First-principles data

crystal  space group  system  functional  remark  result  expt.
InGa2AlO6 (indium gallium aluminum oxide)  Cm  under 9 GPa pressure  DFT (PBE)  -  computed smallest direct gap 2.478 eV  -
wurtzite AlN  P63mc  -  DFT (r2SCAN)  without LO-TO splitting  highest zone-center phonon 744 cm⁻¹  AlN (F-43m): highest zone-centre phonon 646 cm⁻¹ (film, infrared spectroscopic ellipsometry)
CsH2PO4  P21/m  +2.25% shear strain between [001] and [010]  LAK  -  computed band gap 5.75 eV  -
CdZn2Se3  Cm  Cm order  PET-MAD-S 1.6 (machine-learned potential)  -  formation energy -0.82 eV per atom  -
ScAlO3 (scandium aluminate)  I4/mcm  -  DFT (PBEsol)  -  lowest optical phonon at the zone centre (negative if imaginary) -284.3 cm⁻¹  -
InAlSb2 (indium aluminum antimonide)  P3m1  biaxially strained by +1% in the (0001) plane  DFT (PBEsol)  without LO-TO splitting  highest zone-center phonon 301 cm⁻¹  -
InGaTe2 (indium gallium telluride)  -  2D sheet  HSEsol  -  computed band gap 2.09 eV  -
zincblende niobium nitride  -  -  PET-OMAD-S (machine-learned potential)  -  volume 13.1 Å³ per atom  NbN (Fm-3m): volume 10.52 Å³/atom (diffraction)